compound  space group  method  remark  result  observed
Sr8Ga7  P213  r2SCAN  the magnetic order is undecided  largest atomic magnetic moment 0.08 μB; magnetization 0.07 T; abs(P(E$_{F}$)) 1 %  -
KMo(AsO$_{4}$)$_{2}$  C2/m  r²SCAN+U  -  largest atomic magnetic moment 0.56 μB; magnetization 0.00 T; energy change from FM to the most stable non-FM ordering -7.6 meV per magnetic atom  -
intermetallic UIrAl  P$\bar{6}$2m  r2SCAN  -  largest atomic magnetic moment 1.93 μB; magnetization 0.00 T; abs(P(E$_{F}$)) 0.00 %; energy change from FM to the most stable non-FM ordering -10 meV per magnetic atom  ordered moment = 0.93 μB (for U, neutron diffraction), saturation moment per atom = 0.32 μB (magnetization)
KGdTe$_{2}$ (potassium gadolinium telluride)  R$\bar{3}$m  r²SCAN+rVV10  -  largest atomic magnetic moment 7.03 μB; magnetization 0.00 T; energy change from FM to the most stable non-FM ordering -1 meV per magnetic atom  -
HfCoGe$_{2}$ (hafnium cobalt germanide)  P4/nmm  r2SCAN  -  largest atomic magnetic moment 0.90 μB; magnetization 0.00 T; abs(P(E$_{F}$)) 0.00 %; energy change from FM to the most stable non-FM ordering -11 meV per magnetic atom  -
Ni$_{2}$FeSbO$_{6}$  R3  r²SCAN+U  -  largest atomic magnetic moment 3.96 μB; magnetization 0.55 T; energy change from FM to the most stable non-FM ordering -41 meV per magnetic atom  -
intermetallic CrCuAl  P4/nmm  r2SCAN  -  largest atomic magnetic moment 2.12 μB; magnetization 0.00 T; abs(P(E$_{F}$)) 0.00 %; energy change from FM to the most stable non-FM ordering -129 meV per magnetic atom  -
Pu$_{2}$Al$_{3}$Ge (plutonium aluminum germanide)  R$\bar{3}$m  r2SCAN  -  largest atomic magnetic moment 5.17 μB; magnetization 0.00 T; abs(P(E$_{F}$)) 0.00 %; energy change from FM to the most stable non-FM ordering -32 meV per magnetic atom  -